DFT results

Sr2Sc3InO8 [Cm] by r2SCAN => mean electronic relative permittivity 4.187, long-wavelength refractive index (mean over directions) 2.046
Al1 O4 V1 [F-43m, #216] by PET-OMat-S (machine-learned potential) => lowest optical phonon at the zone centre (negative if imaginary) 67.53 cm⁻¹
Au1 Mg3 Zn2 [P4/mmm, #123] by HSE12+SOC => calculated band gap 0.0 eV
Mg1 O2 Zn1 [C2/m, #12], under 2.5 GPa pressure by HSEsol => calculated smallest direct gap 4.263 eV [experimental value: Mg1 O2 Zn1 (alloy, P63mc): band gap 4.5 eV (film)]
Lu2Se3 [C2/c] by WC => calculated band gap 1.1 eV
B1 P1 Si2 [I-42d, #122], under 8 GPa pressure by AM05 => lowest optical phonon at the zone centre (negative if imaginary) 183.3 cm⁻¹
Re1 Rh2 [Immm, #71] by MS-PBEl => energy of formation -0.1 eV per atom
B2PAs [P-4m2], -2.4% uniaxial strain along [100] by r2SCAN => energy relative to the unstrained cell 8.750 meV/atom, uniaxial stress, positive in tension -9.309 GPa
Ti3NbMoAl3 [P4mm] by r2SCAN => lattice constant a 3.860 Å, lattice constant c 8.710 Å, density 5.290 g/cm³, mean distance to the nearest neighbour 2.732 Å
Ag8Ga [I4/mmm] by SevenNet-l3i5 (machine-learned potential) => bulk modulus 86 GPa
Mg5 Pd3 Sc1 Zn3 [Imm2, #44] by r2SCAN => density of states within about 0.4 eV of the Fermi level 0.375 states/eV per atom
gamma-TiCu [P4/nmm, #129], -1.2% isotropic strain within the (100) plane by GAM => density of states within about 0.2 eV of the Fermi level 0.627 states/eV per atom, mean Fermi velocity 3.636 10⁵ m/s, energy relative to the unstrained cell 2.346 meV/atom, mean in-plane stress, positive in tension -1.871 GPa
MoPdGeSi [Pmn21] by HSE06 => density of states within about 0.2 eV of the Fermi level 0.417 states/eV per atom
Au1 Cs1 Se3 [C2/c, #15], [001], [010] shear strain component = +3.6% by DD-r²SCANH => calculated band gap 1.7 eV
Mg2Cd2BeTe5 [R3m] by PET-OMAD-S (machine-learned potential) => energy of formation -0.5 eV per atom
phi-AgIn2 [I4/mcm], at 2 GPa by HISS => lowest optical phonon at the zone centre (negative if imaginary) 57.36 cm⁻¹